DFT results

At the Boltzmann equation in r2SCAN level, KTaO3 in Pm-3m (temperature: 300, grain: 20) shows a lattice thermal conductivity (κxx + κyy + κzz)/3 at 300 K (r2SCAN, BTE) of 9.92 W/m-K, a κ_lat along the lowest-conductivity axis (T = 300 K, BTE, r²SCAN) of 9.92 W/m-K, a κL anisotropy (max/min) at 300 K from the r²SCAN phonon BTE of 1.00, a mean relative phonon linewidth at 300 K (BTE, r2SCAN) of 2.42 %, a wave-like tunneling fraction of the lattice thermal conductivity at 300 K from the Boltzmann transport equation with r2SCAN of 6.67 % and a direction-averaged κL (r2SCAN, 300 K, 20 nm grains) of 7.4 W/m-K. As measured, it has a thermal conductivity of 13.4 W/(m K) (300 K, 3-omega). At the Boltzmann equation in r2SCAN+rVV10 level, strontium thorium arsenide (SrThAs2) in Fd-3m (temperature: 300, grain: 50) shows a lattice thermal conductivity (κxx + κyy + κzz)/3 at 300 K (r2SCAN, BTE) of 6.65 W/m-K, a κ_lat along the lowest-conductivity axis (T = 300 K, BTE, r²SCAN) of 6.65 W/m-K, a κL anisotropy (max/min) at 300 K from the r²SCAN phonon BTE of 1.00, a mean relative phonon linewidth at 300 K (BTE, r2SCAN) of 0.52 %, a wave-like tunneling fraction of the lattice thermal conductivity at 300 K from the Boltzmann transport equation with r2SCAN of 2.39 % and an average lattice thermal conductivity at 300 K for a grain size of 50 nm (r2SCAN+rVV10) of 2.8 W/m-K. At the Boltzmann equation in r2SCAN+rVV10 level, Ag2PdO2 in Immm (temperature: 300) shows a lattice thermal conductivity (κxx + κyy + κzz)/3 at 300 K (r2SCAN, BTE) of 4.70 W/m-K, a κ_lat along the lowest-conductivity axis (T = 300 K, BTE, r²SCAN) of 0.88 W/m-K, a κL anisotropy (max/min) at 300 K from the r²SCAN phonon BTE of 10.03, a mean relative phonon linewidth at 300 K (BTE, r2SCAN) of 5.71 % and a wave-like tunneling fraction of the lattice thermal conductivity at 300 K from the Boltzmann transport equation with r2SCAN of 5.12 %. According to Boltzmann equation in r2SCAN+rVV10, lithium aluminum selenide (LiAlSe2) in I-42d (temperature: 300) has a lattice thermal conductivity (κxx + κyy + κzz)/3 at 300 K (r2SCAN, BTE) of 11.80 W/m-K, a lowest directional κL at 300 K (r2SCAN+vdW) of 10.5 W/m-K, a κL anisotropy (max/min) at 300 K from the r²SCAN phonon BTE of 1.36, a mean relative phonon linewidth at 300 K (BTE, r2SCAN) of 0.90 % and a wave-like tunneling fraction of the lattice thermal conductivity at 300 K from the Boltzmann transport equation with r2SCAN of 1.00 %. According to Boltzmann equation in r2SCAN, La3BiThO4Te in P4mm (temperature: 300) has a lattice thermal conductivity (κxx + κyy + κzz)/3 at 300 K (r2SCAN, BTE) of 5.91 W/m-K, a r2SCAN phonon thermal conductivity κph in the direction of poorest heat conduction at 300 K of 2.44 W/m-K, a κph anisotropy (most conductive over least conductive direction) at T = 300 K in r2SCAN of 3.1, a mean relative phonon linewidth at 300 K (r2SCAN) of 1.6 % and a wave-like tunneling fraction of the lattice thermal conductivity at 300 K from the Boltzmann transport equation with r2SCAN of 2.56 %. According to Boltzmann equation in r2SCAN+rVV10, K2Cd3Te4 in Pnma (temperature: 300) has a lattice thermal conductivity (κxx + κyy + κzz)/3 at 300 K (r2SCAN, BTE) of 0.53 W/m-K, a κ_lat along the lowest-conductivity axis (T = 300 K, BTE, r²SCAN) of 0.40 W/m-K, a κL anisotropy (max/min) at 300 K from the r²SCAN phonon BTE of 1.60, a mean fractional phonon linewidth ⟨Γ/ω⟩ at T = 300 K from vdW-corrected r²SCAN of 4.9 % and a coherence fraction κC/(κP + κC) at 300 K in vdW-corrected r2SCAN of 28 %. At the Boltzmann equation in r2SCAN level, ZnGa2GeN4 in Pmn21 (temperature: 300, grain: 20) shows a lattice thermal conductivity (κxx + κyy + κzz)/3 at 300 K (r2SCAN, BTE) of 90.22 W/m-K, a κ_lat along the lowest-conductivity axis (T = 300 K, BTE, r²SCAN) of 88.19 W/m-K, a κL anisotropy (max/min) at 300 K from the r²SCAN phonon BTE of 1.06, a mean relative phonon linewidth at 300 K (BTE, r2SCAN) of 0.45 %, a wave-like tunneling fraction of the lattice thermal conductivity at 300 K from the Boltzmann transport equation with r2SCAN of 0.25 % and a direction-averaged κL (r2SCAN, 300 K, 20 nm grains) of 9.6 W/m-K. According to Boltzmann equation in r2SCAN, zircon-type LuVO4 (temperature: 300) has a lattice thermal conductivity (κxx + κyy + κzz)/3 at 300 K (r2SCAN, BTE) of 6.81 W/m-K, a r2SCAN phonon thermal conductivity κph in the direction of poorest heat conduction at 300 K of 6.50 W/m-K, a κL anisotropy (max/min) at 300 K from the r²SCAN phonon BTE of 1.16, a mean relative phonon linewidth at 300 K (BTE, r2SCAN) of 2.27 % and a wave-like tunneling fraction of the lattice thermal conductivity at 300 K from the Boltzmann transport equation with r2SCAN of 5.05 %. When it is measured, the thermal conductivity is 8 W/(m K) (single crystal, along c, undoped, approximate literature average). At the Boltzmann equation in r2SCAN+rVV10 level, lithium copper vanadium telluride (Li2Cu7V3Te12) in Cmm2 (temperature: 300) shows a lattice thermal conductivity (κxx + κyy + κzz)/3 at 300 K (r2SCAN, BTE) of 1.03 W/m-K, a κ_lat along the lowest-conductivity axis (T = 300 K, BTE, r²SCAN) of 0.66 W/m-K, a κL anisotropy (max/min) at 300 K from the r²SCAN phonon BTE of 2.10 and a mean relative phonon linewidth at 300 K (BTE, r2SCAN) of 3.26 %. At the Boltzmann equation in r2SCAN+rVV10 level, MgBeS2 in I-42d (temperature: 300, grain: 20) shows a lattice thermal conductivity (κxx + κyy + κzz)/3 at 300 K (r2SCAN, BTE) of 24.07 W/m-K, a κ_lat along the lowest-conductivity axis (T = 300 K, BTE, r²SCAN) of 21.24 W/m-K, a κL anisotropy (max/min) at 300 K from the r²SCAN phonon BTE of 1.20, a mean relative phonon linewidth at 300 K (BTE, r2SCAN) of 0.58 %, a wave-like tunneling fraction of the lattice thermal conductivity at 300 K from the Boltzmann transport equation with r2SCAN of 1.02 % and an average lattice thermal conductivity at 300 K for a grain size of 20 nm (r2SCAN+rVV10) of 6.3 W/m-K. At the Boltzmann equation in r2SCAN+rVV10 level, Ag3Au3Ge10P12 in R3m (temperature: 300) shows a lattice thermal conductivity (κxx + κyy + κzz)/3 at 300 K (r2SCAN, BTE) of 0.60 W/m-K, a κ_lat along the lowest-conductivity axis (T = 300 K, BTE, r²SCAN) of 0.55 W/m-K, a κL anisotropy (max/min) at 300 K from the r²SCAN phonon BTE of 1.28, a mean relative phonon linewidth at 300 K (BTE, r2SCAN) of 5.85 % and a wave-like tunneling fraction of the lattice thermal conductivity at 300 K from the Boltzmann transport equation with r2SCAN of 50.44 %. At the Boltzmann equation in r2SCAN level, Cs2K4Pd3C6 in C2221 (temperature: 300) shows a lattice thermal conductivity (κxx + κyy + κzz)/3 at 300 K (r2SCAN, BTE) of 2.02 W/m-K, a κ_lat along the lowest-conductivity axis (T = 300 K, BTE, r²SCAN) of 0.41 W/m-K, a κL anisotropy (max/min) at 300 K from the r²SCAN phonon BTE of 7.06, a mean relative phonon linewidth at 300 K (r2SCAN) of 5.1 % and an off-diagonal share of κ_lat at 300 K with the r2SCAN meta-GGA of 45 %.